anatase TiO2 (I41/amd), -2% biaxial strain in the (001) plane | PET-MAD-S 1.6+D3(BJ) (machine-learned potential) | volume 11.1 Å³/atom; vs lab value: unstrained TiO2 (I41/amd): volume 11.37 Å³/atom (298 K, diffraction)
Al6P5As (P3m1, trigonal), at a pressure of 1 GPa | PET-OMAD-S (machine-learned potential) | volume 20.6 Å³/atom